monoclinic WP2, -1.5% uniaxial strain along [100]
functional: HSE06
calculated electronic band gap: 0.00 eV
experiment: unstrained WP2 (Cmc21): band gap = 0 eV (a metal, no gap)

Sn2ZrSe4Te2 in P3m1, +1.5% biaxial strain in the (0001) plane, other dimensions held
functional: rVV10
calculated electronic band gap: 0.00 eV

half-Heusler RhHfAs in F-43m
functional: HSE06
calculated electronic band gap: 1.04 eV

Al5Ru3 in Amm2, on the lattice of Ag3Al5
functional: HISS
calculated electronic band gap: 0.00 eV

Hg3ZnTe4 in Pm, -2.4% uniaxial strain along [100]
functional: PBE0-1/3
calculated electronic band gap: 1.63 eV

LiGaSTe in Cc
functional: r²SCAN
calculated electronic band gap: 2.59 eV

CsK2ScP2O8 in P-3m1, +2.4% uniaxial strain along [11-20]
functional: r2SCAN+rVV10
calculated electronic band gap: 4.58 eV

AgCNTe in Cm
functional: LDA
calculated electronic band gap: 1.73 eV

BiIr2Ti2Sb in P-4m2, on the lattice of Hf2Ir2BiSb
functional: PBEsol+DMFT
calculated electronic band gap: 0.71 eV

CdNaSb in P6_3/mmc
functional: r²SCAN
calculated electronic band gap: 0.44 eV

BiAuPt6 in Fm-3m
functional: PBEsol
calculated electronic band gap: 0.00 eV

CdPb2S3 in Immm, +4.5% biaxial strain in the (001) plane
functional: r²SCAN
calculated electronic band gap: 0.81 eV